| Compound | Space group | System | observed | Functional | Remark | Result |
|---|---|---|---|---|---|---|
| V2RhCoGe2 (100) | Pmn2_1 | 3.7 Å slab | - | DFT-PBE | - | work function φ 4.41 eV |
| C49 HfSi2 (001) | Cmcm | 3.6 Å slab | - | DFT-PBEsol | - | electronic density of states near the Fermi level (within about 0.2 eV) 0.600 states/eV per atom |
| Ba2YTi3O8 | P4/mmm | - | - | DFT-PBE | - | electronic density of states near the Fermi level (within about 0.4 eV) 0.318 states/eV per atom |
| Al3P2As | Pmn21 | (100) surface, 3.9 Å film | - | HSE06@PBE | - | E_vac − E_VBM 6.35 eV |
| IrPtGeSi | P21/m | (010) surface, 7.2 Å film | - | DFT (LDA) | doubtful: it includes the strain energy of another functional's geometry | surface energy γ 2.00 J m-2 |
| CsRbCu2O4 | Amm2 | - | - | DFT-PBEsol | - | volume per atom 20.5 Å³ per atom |
| cubic SrF2 (311) | Fm-3m | 5.3 Å slab | - | DFT-PBE | - | electron affinity 1.43 eV |
| Hf5ZrN6 (100) | C2/m | 13.5 Å slab | - | MACE-MPA-0 (machine-learned potential) | - | surface energy γ 1.41 J m-2 |
| Au | - | (111)-oriented slab, film thickness ~12 Å | - | DFT-PBE | - | work function φ 5.17 eV |
| BiSb3SeTe5 | Cm | iodine atom occupying a tellurium lattice site (site 2 of 5), 1 of 15 replaced | - | PBE+D3(BJ) | - | unit-cell edge length a 7.535 Å; b-axis lattice constant 4.282 Å; length of lattice vector c 19.63 Å; average distance from the impurity site to the 3 nearest atoms 3.190 Å; ΔV/V (per-atom volumes) 0.956 % |
| CuNi3Sn2 | Immm | - | - | MACE-MPA-0 (machine-learned potential) | - | volume per atom 14.9 Å³ per atom |
| ordered AlSe0.875S0.125 | Cm | neutral lithium at an interstitial site, 32-atom cell, μi = μi(pure element) | - | PBE+D3(BJ) | - | E_form -0.44 eV |
| BaAg5 | P6/mmm | ε_biaxial = -0.8%, strain plane (0001) | unstrained BaAg5 (D2d, P6/mmm): a = 5.71, c = 4.64 Å | DFT-PBEsol | - | unit-cell edge length a 5.687 Å; length of lattice vector c 4.611 Å |
| ZrSn3S8 | P2/m | sheet, 2 layers | - | HSE06@PBE | - | E_vac − E_VBM 7.22 eV |
| Ga3AsSb2 (100) | I-4m2 | 8.5 Å slab | - | DFT (r2SCAN) | - | surface energy γ 0.58 J m-2 |
| CoSb2O6 | P42/mnm | - | ordered moment 3.3 μB (powder, for Co, neutron diffraction) | DFT-PBEsol | - | electronic density of states near the Fermi level (within about 0.4 eV) 0.259 states/eV per atom; spin polarization near EF -85.50 %; maximum local spin moment 2.584 μB |